DFT results

Formula; Space group; System; Functional; Remark; ΔEf [eV atom⁻¹]; experimental value
monoclinic InGa2Al2Sb5; Cm; -; revTPSS; -; -0.07; -
rhombohedral InGaO3; R32; -; DFT (LDA); doubtful: it includes the strain energy of another functional's geometry; -1.91; -
orthorhombic SrSi2 (strontium disilicide); Pnma; -; PET-MAD-S 1.6 (machine-learned potential); -; -0.39; SrSi2 (I41/amd): formation enthalpy -120.9 kJ/mol (298 K, Knudsen effusion mass spectrometry and weight loss)
monoclinic YGa2AlN4; Pm; -; RPBE; doubtful: it includes the strain energy of another functional's geometry; -0.59; -
GeBiSbSe4; I-4m2; -; DFT (PBE); -; -0.17; -
SnGeSb4Te8; -; ultrathin sheet; PET-OMAD-S (machine-learned potential); -; -0.12; -
orthorhombic Ti2Ni2GeSi; Pmn21; -; MACE-MPA-0 (machine-learned potential); -; -0.76; -
PbSn; P4/mmm; -; optB88-vdW; -; 0.15; -
tetragonal GeSnO2; P4mm; -; rev-vdW-DF2; -; -1.33; -
PdCd2; I4/mcm; -; WC; -; -0.28; -
orthorhombic CaRuO3 (calcium ruthenium trioxide); Imma; -; revPBE; doubtful: it includes the strain energy of another functional's geometry; -1.63; -
orthorhombic PtPdBr8; Imm2; -; DFT (PBE); -; -0.24; -
Ga3PAs2; Imm2; -; DFT (r2SCAN); doubtful: it includes the strain energy of another functional's geometry; -0.47; -
ZnHf2O5; Cmcm; -; SevenNet-l3i5 (machine-learned potential); -; -2.97; -
HfTi3O8; R-3m; -; DFT (r2SCAN); doubtful: it includes the strain energy of another functional's geometry; -3.20; -
trigonal Ga3N2As; P3m1; -; DFT (LDA); doubtful: it includes the strain energy of another functional's geometry; -0.32; -
Na2TaSbO6; R-3; -; SevenNet-l3i5 (machine-learned potential); -; -2.12; -
trigonal GaBP2; P3m1; -; MACE-MPA-0 (machine-learned potential); -; -0.12; -
tetragonal AuGaTe2; P4/mmm; P4/mmm ordered phase, 50% dissimilar pairs; DFT (PBE); -; -0.14; -
monoclinic Ta5WC6; C2/m; -; PET-OMat-S (machine-learned potential); -; -0.49; -
orthorhombic Ca2BiTaO6; Pmm2; -; DFT (r2SCAN); -; -2.57; -
rock-salt GeC; Fm-3m; -; r²SCAN+rVV10; doubtful: it includes the strain energy of another functional's geometry; 1.22; -
orthorhombic Zn2Cd2SSeTe2; Pmm2; -; PET-OMat-S (machine-learned potential); -; -0.54; -
orthorhombic ZrTiGe2; Amm2; -; PET-MAD-S 1.6 (machine-learned potential); -; -0.53; -